Task: estimate the TPSS result for BrKNi2P (I4mm) (at p = 4 GPa).
Answer: density of states within about 0.2 eV of the Fermi level 0.656 states/eV per atom

Task: estimate the LDA result for InLiO (P4/mmm).
Answer: lattice constant a 2.932 Å, lattice constant c 4.424 Å, density 6.017 g/cm³ and mean distance to the nearest neighbour 2.119 Å

Q: What does r²SCAN+rVV10 give for Ga2Ge2O5 (P-3m1)?
A: The calculated band gap is 0.63 eV.

Q: What does PBE give for wurtzite ZnSe (P63mc) (+1.6% uniaxial strain along [0001], other dimensions held)?
A: The energy relative to the unstrained cell is 1.893 meV/atom and the uniaxial stress, positive in tension is 1.727 GPa.

Task: estimate the r2SCAN result for HfO8Si2Sn (Pm) (Pm-ordered, unlike-pair fraction 44%).
Answer: lattice constant a 4.440 Å, lattice constant b 2.964 Å, lattice constant c 9.095 Å, density 6.678 g/cm³ and mean distance to the nearest neighbour 1.857 Å

Task: estimate the PBEsol result for B8CrMn (C2/m) (+1.5% isotropic strain within the (001) plane).
Answer: density of states within about 0.2 eV of the Fermi level 0.181 states/eV per atom, spin polarisation near the Fermi level 30.19 %, largest spin moment on one atom 0.566 μB, energy relative to the unstrained cell 5.661 meV/atom and mean in-plane stress, positive in tension 8.645 GPa

Q: What does PBE0 give for BaSe (Fm-3m) (on the lattice of BaTe)?
A: The calculated band gap is 3.74 eV.
In experiments on unstrained BaSe (NaCl structure, Fm-3m), the band gap is 3.42 eV (2 K, indirect, X-Gamma).

Q: What does HSE06@PBE give for ordered MgBr1.5I0.5 (P3m1) (at p = 2 GPa)?
A: The calculated band gap is 4.05 eV.

Task: estimate the PBE result for Co6TaW (P-6m2) (+1% isotropic strain within the (10-10) plane).
Answer: volume 11.9 Å³ per atom

Q: What does SevenNet-l3i5 (machine-learned potential) give for Mo2N4WZr (P-3m1) (-1% isotropic strain within the (11-20) plane)?
A: The volume is 10.8 Å³ per atom.

Q: What does TPSS give for Sr2TiSnO6 (P4/mmm) (remark: doubtful)?
A: The hole mass (harmonic mean over directions) is 1.113 m_e.

Task: estimate the SevenNet-0 (machine-learned potential) result for AlFeLa2O6 (R-3) (under uniaxial strain of -4.5% in the [0001] direction).
Answer: energy relative to the unstrained cell 18.18 meV/atom and uniaxial stress, positive in tension -11.01 GPa

Task: estimate the PBEsol result for GaP (gallium phosphide) (P6_3/mmc).
Answer: density 5.025 g/cm³, mean distance to the nearest neighbour 2.554 Å, lattice constant a 3.557 Å, lattice constant c 6.075 Å and shortest distance from Ga to another atom 2.554 Å
Measurements on GaP (zincblende, F-43m) find a density of 4138 kg/m³ (298 K).

Q: What does WC give for ordered Mg0.25Zn0.75O (Amm2)?
A: The hole mass (harmonic mean over directions) is 0.594 m_e.

Task: estimate the PBE0@PBE result for SiO2 (P6222) (+1.5% biaxial strain in the (0001) plane).
Answer: calculated band gap 8.17 eV
When unstrained SiO2 (phase not stated) is measured, the band gap is 9.0 eV (indirect).

Task: estimate the PBEsol result for MgCuNCl (I-4m2) (remark: doubtful: it includes the strain energy of another functional's geometry).
Answer: energy of formation -0.25 eV per atom

Q: What does LAK give for Ruddlesden-Popper strontium orthotitanate (I4/mmm) (+1% isotropic strain within the (110) plane)?
A: The calculated band gap is 2.55 eV.
Experiment gives unstrained Sr2TiO4 (I4/mmm) a band gap of 3.5 eV (powder, UV-Vis against BaSO4).

Task: estimate the PBE result for B2CaNi2 (Fddd).
Answer: net moment 0.00 μB per atom

Q: What does LDA give for Al2Cu (P-3m1) (+1% biaxial strain in the (0001) plane) (remark: without LO-TO splitting)?
A: The top optical phonon is 348 cm⁻¹.

Q: What does GW (G0W0@PBE) give for magnesite (magnesium carbonate) (R-3c) (+3% isotropic strain within the (0001) plane)?
A: The calculated band gap is 8.25 eV.

Q: What does PET-MAD-S 1.6 (machine-learned potential) give for CsCl-type TlBr (Pm-3m)?
A: The energy of formation is -1.09 eV per atom.
When TlBr (Pm-3m) is measured, the formation enthalpy is -173.2 kJ/mol (298.15 K).

Q: What does PBEsol give for F12GaRb4V (P-3m1)?
A: The bulk modulus is 14 GPa.

Task: estimate the PBEsol result for ordered W0.75Mo0.25O3 (Pmm2) (under uniaxial strain of +3% in the [001] direction).
Answer: energy relative to the unstrained cell 4.926 meV/atom and uniaxial stress, positive in tension 3.568 GPa

Task: estimate the PBE result for a freestanding sheet of ordered Bi2Se0.5Te2.5 (uniaxial Δa/a_0 = +2% at fixed transverse dimensions, with a the shortest lattice vector) (remark: doubtful).
Answer: ionization potential 5.69 eV